First-principles data

| formula | space group | system | functional | calculated VBM–CBM gap [eV] | experimental value |
|---|---|---|---|---|---|
| Co4WTa5 | P4/mmm | lattice fixed to that of Ta5WMo4 | AM05 | 0.0 | - |
| Ga6NP5 | P3m1 | +1% (0001) biaxial strain | HSE06 | 0.5 | - |
| Co2CuPtNi2Si6 | Pm | - | r2SCAN | 0.0 | - |
| L12 In3Tm | - | - | HSE06 | 0.0 | band gap 0 eV (metallic, no gap) |
| ordered In0.25Al0.75P | Amm2 | +1% (100) biaxial strain | evGW0@PBEsol | 2.0 | - |
| CdCu2SiSe2Te2 | Fmm2 | -2.25% biaxial strain parallel to (100), zero out-of-plane strain | TM | 0.5 | - |
| CaO2 | C2/c | - | HSE06 | 5.4 | - |
| AlFe2B2 MAB phase | - | +0.8% (001) biaxial strain | PBEsol | 0.0 | unstrained AlFe2B2 (Cmmm): band gap 0 eV (metallic, no gap) |
| Ru3Ta | I4/mmm | - | r2SCAN | 0.0 | - |
| CuMgRbTe2 | I-4m2 | - | HSE06 | 2.6 | - |
| Li7In | P-1 | - | HSE06 | 0.0 | - |
| Ni4Ag3Si | P4/mmm | under 9 GPa | r2SCAN | 0.0 | - |
| Au3Pd4V | Fmmm | -3% (001) biaxial strain | r2SCAN | 0.0 | - |
| ordered In0.5Ga0.5P0.5Sb0.5 | P2221 | - | vdW-DF-C09 | 0.0 | - |
| Sr2Nb2O7 | Cmc21 | - | r2SCAN0 | 5.2 | band gap 3.9 eV (layered perovskite) |
| B7N3P3As | Imm2 | +1.6% uniaxial deformation along [001] | HSE06 | 1.2 | - |
| HgSn2S3 | I4/mmm | - | HSEsol+SOC | 0.0 | - |
| AlGaTe2 | Cm | - | HSE06+D3 | 1.4 | - |
| HfCa2S4 | Pbam | - | mBEEF | 1.9 | - |
| B3P2As | P3m1 | - | TASK | 1.4 | - |
| AgCdTi4 | Pmmn | - | HSE06 | 0.0 | - |
| In2GaP3 | P-4m2 | - | PBEsol | 0.8 | - |
| Pd2Co7Y3 | R-3m | - | PBEsol | 0.0 | - |
| HgCuAgGeSe4 | Ama2 | +2.4% uniaxial deformation along [100] | r2SCAN | 0.0 | - |